DFT results

A C substitutional on P in BeGePAs (space group Cc) (site fraction 1/8) was studied in MS0 (remark: doubtful: it includes the strain energy of another functional's geometry), where its ΔE_sub equals 2.88 eV.

Within RS-DDH, an O substitutional on F (site 1 of 3) in CuSiF6 (space group P-1) (4.17% O doping) is found to have a calculated largest eigenvalue gap in the neighborhood of the Fermi level of 4.876 eV, a calculated HOMO-LUMO energy gap ΔEHL of 4.876 eV, a net spin magnetisation per cell of 5 μ_B and a largest single-site spin moment (m_max) of 0.878 μ_B.

Within PBEsol, ordered MgS0.8Se0.2 (space group I4/mmm) is found to have a hole effective mass (harmonic mean over directions) of 0.461 m0, a G_VRH of 52.38 GPa, a modulus of elasticity (Hill average) of 127.6 GPa, a C11 of 145.1 GPa and a C12 of 41.35 GPa.

The (001) surface of YGaF6 (space group Fm-3m) (8.1 Å thick film) was studied in HISS, where its electron affinity (EA) equals 2.93 eV.

Y6CuSe3S2 (space group C2/m) was studied in PBEsol, where its lowest optical phonon frequency at Γ (imaginary shown as negative) equals 93.52 cm^-1.

A neutral Cl interstitial in RbLiPbCl6 (space group P312) (27-atom simulation cell, with respect to the elemental phases) was studied in SevenNet-l3i5 (machine-learned potential) (remark: doubtful), where its formation enthalpy equals 0.29 eV.

Within HISS, a neutral Fe antisite on the Ni site (site 6 of 9) in Fe3Co3PdNi9 (space group Pm) (calculated in a cell of 32 atoms) is found to have a DOS within ~0.4 eV of EF of 0.224 states/eV per atom, a spin polarization near the Fermi level of -15.04 %, a net spin magnetisation per cell of 48.22 μ_B and a largest single-site spin moment (m_max) of 3.438 μ_B.

A Li substitutional on Pb in PbO (space group I4/m) (site fraction 1/12) was studied in HSE06 (remark: doubtful: it includes the strain energy of another functional's geometry), where its ΔE_sub equals 0.03 eV.

Within PBEsol, Ti4FeZn (space group P4/mmm) is found to have a C33 of 169.7 GPa, a C44 of 79.45 GPa, a Poisson's ratio (Hill) of 0.308, a polycrystalline P-wave velocity of 6.147 km/s, a transverse sound velocity vt of the polycrystalline aggregate of 3.237 km/s and a Debye temperature from elastic constants of 440.1 K.

Within PET-OMat-S (machine-learned potential), a W substitutional on In in AgInSe2 (space group R-3m) (site fraction 1/7) is found to have a ΔE_sub of 1.83 eV.

Within HSE06, a Ga substitutional on Ge in La5Rh2Ge (space group Fmmm) (site fraction 1/4) (remark: doubtful: it includes the strain energy of another functional's geometry) is found to have a ΔE_sub of 0.74 eV.

Cd substituting for Mg (site 1 of 2) in Mg3Pt12Ge (space group P4/mmm) (1 in 6) was studied in HSE06, where its DOS within ~0.4 eV of EF equals 0.566 states/eV per atom.

MgSn2As2 (space group R-3m) was studied in r2SCAN, where its DOS within ~0.2 eV of EF equals 0.231 states/eV per atom.

When NpAs (Fm-3m) is measured, the volume is 24.67 Å³/atom (diffraction). CsCl-type NpAs was studied in PBEsol, where its average volume per atom equals 20.3 Å³/atom.

The (110) surface of ScCoPtGa (space group F-43m) (6.5 Å thick film) was studied in PBEsol, where its DOS within ~0.2 eV of EF equals 0.788 states/eV per atom and its spin polarization near the Fermi level equals -10.95 %.

Within v2-sregTM, CrRh4 (space group I4/m) is found to have a magnetic moment of 0.34 Bohr magnetons per atom.